r²SCAN gives LiFeF<sub>6</sub> (No. 149) (fixed LiRuF<sub>6</sub> cell) (remark: without LO-TO splitting) a highest Γ-point phonon frequency of 675 1/cm.
GGA-PBEsol gives Ti<sub>5</sub>Mo<sub>3</sub> (No. 25) a volume per atom of 16 Å3/atom.
AK13 gives BaInSb (No. 156) (remark: doubtful) a mean clamped-ion dielectric constant of 15.25 and a long-wavelength index of refraction (isotropic average) of 3.905.
r²SCAN predicts that BeAg2SnSe4 (I-42m) (using the BeAg2SnS4 cell parameters) has an average nearest-neighbour interatomic distance of 2.281 angstrom and a mean radius of the first coordination shell around the selenium site of 2.145 angstrom.
GGA-PBEsol gives diyttrium dioxide sulfide (Y<sub>2</sub>O<sub>2</sub>S) (No. 194) a minimum optical phonon frequency ω<sub>min</sub> at the Γ point (imaginary modes negative) of 73.83 1/cm, an average κ<sub>L</sub> at room temperature of 14.83 W/m·K, a phonon thermal conductivity perpendicular to the c-axis at room temperature of 16.75 W/m·K, a lattice thermal conductivity in the c direction at room temperature of 11.01 W/m·K and an average lattice thermal conductivity of the isotopically pure crystal at room temperature of 14.90 W/m·K.
HSE predicts that LuPt<sub>3</sub>B (No. 99) has a volume per atom of 15 Å3/atom.
HSE gives BaAg<sub>2</sub>Si<sub>2</sub> (No. 139) (remark: without LO-TO splitting) a highest Γ-point phonon frequency of 378 1/cm.
GGA-PBEsol predicts that BaPtH2 (R-3m) (remark: doubtful: it relaxed to a cell whose proportions differ from the given one's by over 8%) has a static relative permittivity of 17.
r²SCAN predicts that ZnN<sub>6</sub> (No. 5) (-2.4% (001) biaxial strain) has a minimum optical phonon frequency ω<sub>min</sub> at the Γ point (imaginary modes negative) of 40.02 1/cm, a mean clamped-ion dielectric constant of 3.002 and a long-wavelength index of refraction (isotropic average) of 1.732.
MACE-MPA-0 (machine-learned potential) predicts that TiCu<sub>5</sub> (No. 216) has a G<sub>VRH</sub> of 62.36 GPa, a Young's modulus (Voigt–Reuss–Hill average) of 162.2 GPa, an elastic constant C<sub>11</sub> of 202.0 GPa, an elastic constant C<sub>12</sub> of 101.9 GPa, an elastic constant C<sub>44</sub> of 72.25 GPa and a Poisson's ratio ν<sub>H</sub> in the Hill approximation of 0.300.
LDA gives RhPtNi<sub>2</sub>Cu<sub>4</sub> (No. 42) (remark: doubtful: it includes the strain energy of another functional's geometry) a ΔE<sub>f</sub> of 0.0 eV atom⁻¹.
GGA-PBEsol gives Sc<sub>2</sub>AlGaW<sub>2</sub>O<sub>12</sub> (No. 147) a polycrystalline longitudinal sound velocity of 7.007 km s⁻¹, a transverse acoustic velocity v<sub>T</sub> in polycrystalline form of 3.858 km s⁻¹ and a θ<sub>D</sub> from elastic constants of 583.5 K.
GGA-PBEsol predicts that Ga3B2P3Sb2 (R3m) (+0.5% biaxial strain in the (0001) plane) has a minimum optical phonon frequency ω<sub>min</sub> at the Γ point (imaginary modes negative) of 36.99 1/cm.
vdW-DF2 predicts that BaSrAsBr (No. 160) (remark: doubtful) has a directionally averaged hole effective mass (harmonic mean) of 1.547 m0.
HSE predicts that HfTi<sub>2</sub>Rh<sub>2</sub>NiAl<sub>3</sub> (No. 38) has a density of states within about 0.2 eV of the Fermi energy of 0.128 states/eV per atom.
r2SCAN+D3(BJ) gives Re<sub>3</sub>S<sub>5</sub>Te (No. 8) an average distance from Re to its 6 nearest neighbors of 2.450 angstrom.
DD-RSH-CAM predicts that aurous chloride (AuCl) (No. 67) has a calculated bandgap energy of 3.1 eV.
HLE17 predicts that CaMnC<sub>2</sub>O<sub>6</sub> (No. 148) has a maximum atom-resolved spin moment of 4.684 Bohr magnetons.
HSE gives KNaPb<sub>2</sub>Br<sub>6</sub> (No. 146) (uniaxial strain ε = +1.6% along [1-100]) a calculated bandgap energy of 3.5 eV.
r²SCAN predicts that Zn3Cd (Pm-3m) (remark: doubtful) has an average Fermi velocity of 13.50 10⁵ m/s.
As measured, InSb (F-43m) has a formation enthalpy of -31 kJ/mol (298 K, thermochemical tables). TM gives indium monoantimonide (InSb) (No. 87) (remark: doubtful: it includes the strain energy of another functional's geometry) a ΔE<sub>f</sub> of 0.0 eV atom⁻¹.
MACE-MPA-0 (machine-learned potential) gives Pd<sub>3</sub>PtNi<sub>4</sub>Ge<sub>2</sub>Si<sub>2</sub> (No. 107) a K<sub>0</sub> of 162 GPa.
TASK gives Ti<sub>2</sub>SnS<sub>2</sub>Se<sub>4</sub> (No. 156) (fixed Hf<sub>2</sub>SnS<sub>2</sub>Se<sub>4</sub> cell) a calculated bandgap energy of 0.6 eV.
HSE predicts that TaNi2Si2 (I4/mmm) has a volume per atom of 13 Å3/atom.
r²SCAN predicts that In<sub>5</sub>GaP<sub>5</sub>As (No. 25) (fixed In<sub>5</sub>GaP<sub>5</sub>Sb cell) has an average nearest-neighbour interatomic distance of 2.557 angstrom and an average As-site bond length (4 nearest neighbors) of 2.641 angstrom.
When AgTlSe2 (P-31m) is measured, the volume is 28.01 Å³/atom (diffraction). HSE gives chalcopyrite AgTlSe<sub>2</sub> a volume per atom of 29 Å3/atom.
HSE gives Zr<sub>2</sub>CO (No. 166) (pressurized to 2 GPa) a calculated bandgap energy of 0.0 eV.
GGA-PBEsol predicts that LaPd<sub>2</sub>Al (No. 59) has a volume per atom of 20 Å3/atom.
r²SCAN predicts that CrB-type VB (Cmcm) (remark: without LO-TO splitting) has a highest Γ-point phonon frequency of 794 1/cm.
HISS+SOC gives Ga<sub>6</sub>P<sub>2</sub>AsSb<sub>3</sub> (No. 156) a calculated lowest direct band-gap energy E<sub>dir</sub> of 0.211 eV.
r²SCAN predicts that NaGaSe<sub>2</sub> (No. 122) has a static relative permittivity of 9.
Experiment gives ZnSe (F-43m) a band gap of 2.58 eV (298 K, direct). PBE0 predicts that zinc monoselenide (ZnSe) (No. 136) has a calculated lowest direct band-gap energy E<sub>dir</sub> of 3.227 eV.